[optB88-vdW] RbCuF₆ (space group R3̄m, rhombohedral), constrained to the RbAgF₆ lattice: calculated smallest direct gap = 0.330 eV
[M05] MgZn₅S₆ (space group C222, orthorhombic), [001] axis strained uniaxially by -1%: calculated smallest direct gap = 4.448 eV, median energy of the optical transitions = 8.616 eV
[B3LYP] LuSc2InN4 (space group P2/m): calculated smallest direct gap = 2.282 eV
[HSE06+D3] C₆H₅NO₃ (space group P2₁/m, monoclinic): calculated smallest direct gap = 4.050 eV, hole mass (harmonic mean over directions) = 2.510 m_e
[HSE06] YSbO₄ (space group I4₁/amd, tetragonal): calculated smallest direct gap = 4.336 eV, hole mass (harmonic mean over directions) = 1.732 m_e
[HSE06] BaSrNH (space group P6₃mc, hexagonal), constrained to the BaCaNH lattice: calculated smallest direct gap = 2.233 eV, median energy of the optical transitions = 5.677 eV
[HSE12s] barium selenide (BaSe) (space group P6₃/mmc, hexagonal): calculated smallest direct gap = 2.785 eV; vs expt.: BaSe (phase not stated): smallest direct gap = 3.66 eV (2 K, at X)
[TM] CuGa₂PS₂ (space group I4̄m2, tetragonal), uniaxial [001] strain of +4.5%, laterally clamped: calculated smallest direct gap = 0.532 eV
[optB86b-vdW] SnMoS₄ (space group Cm, monoclinic) (remark: doubtful: the gap is so narrow that the bands may be crossed or inverted): calculated smallest direct gap = 1.105 eV
[N12] silica (SiO₂) (space group P3̄m1, trigonal): calculated smallest direct gap = 6.929 eV; vs expt.: SiO2 (P42/mnm): optical gap = 8.75 eV (single crystal, 290 K, optical absorption threshold)
[HSE06@PBE] Mg₂ZnO₃ (space group I4/mmm, tetragonal), +1% equibiaxial strain in (100): calculated smallest direct gap = 4.881 eV
[HSE06] MgSO (space group Imm2): calculated smallest direct gap = 2.978 eV
[r2SCAN+D3(BJ)] SiH₃BrClF (space group Pnma, orthorhombic): calculated smallest direct gap = 2.625 eV
[HSE06] Cu₂Al₂SeTe₃ (space group C2, monoclinic): calculated smallest direct gap = 2.030 eV
[PBEsol] AgF2H (space group R-3m), +2% biaxial strain in the (0001) plane: calculated smallest direct gap = 1.400 eV
[r2SCANh] Na2LiSbS4 (space group I-4): calculated smallest direct gap = 3.232 eV
[HSE06] Zn₂CdHg₄STe₆ (space group Cm, monoclinic): calculated smallest direct gap = 0.624 eV
[QSGW] titanium orthosilicate (TiSiO₄) (space group I4₁/a, tetragonal), uniaxial [110] strain of +4.5%, laterally clamped: calculated smallest direct gap = 4.952 eV
[HSE12] Ca₂BiInS₅ (space group Cmc2₁, orthorhombic), 6 GPa: calculated smallest direct gap = 3.067 eV
[r²SCAN] Na₂SeCl₂Br₄ (space group I4/m, tetragonal): calculated smallest direct gap = 2.636 eV
[TASK] BaPdS2 (space group Cmcm), -2% biaxial strain in the (001) plane: calculated smallest direct gap = 0.853 eV
[HSE06] TlNbF₈ (space group Amm2, orthorhombic): calculated smallest direct gap = 4.291 eV, median energy of the optical transitions = 11.99 eV
[evGW0@r2SCAN] C₈H₁₈N₂O₄ (space group C2/m, monoclinic), 2 GPa: calculated smallest direct gap = 8.486 eV
[r²SCAN] PbGe₃SSe₃ (space group Cm, monoclinic), [010] axis strained uniaxially by -2.25%: calculated smallest direct gap = 0.724 eV
[HSE06+D3(BJ)] InGaAlSe₃ (space group Cm, monoclinic), constrained to the InGaAlTe₃ lattice: calculated smallest direct gap = 1.549 eV
[HSE06] HgGaAlSe₃Te (space group P1, triclinic): calculated smallest direct gap = 2.011 eV, hole mass (harmonic mean over directions) = 0.323 m_e
[SCC-DFTB+LJ (tight binding)] C22H12N2O2S (space group P-1), at 4 GPa: calculated smallest direct gap = 1.364 eV
[AM05] BaCa3O4 (space group Cmmm), at 6 GPa: calculated smallest direct gap = 2.678 eV
[HISS] CaGaAsO (space group P6₃mc, hexagonal): calculated smallest direct gap = 3.049 eV, hole mass (harmonic mean over directions) = 0.240 m_e, shear modulus (Hill average) = 41.31 GPa, Young's modulus (Hill average) = 103.8 GPa, elastic constant C11 = 154.8 GPa, elastic constant C12 = 51.26 GPa
[GW (G0W0@r2SCAN)] tetragonal calcium titanate (space group I4/mcm, tetragonal), [100] axis strained uniaxially by +1.6%: calculated smallest direct gap = 3.934 eV; vs expt.: unstrained CaTiO3 (orthorhombic perovskite, Pnma): smallest direct gap = 3.5 eV (Gamma-Gamma, approximate)
[r²SCAN] CaZrSeO₆ (space group P312, trigonal), -0.8% equibiaxial strain in (112̄0): calculated smallest direct gap = 2.725 eV
[evGW0@r2SCAN] NaLiWO4 (space group I-4): calculated smallest direct gap = 7.986 eV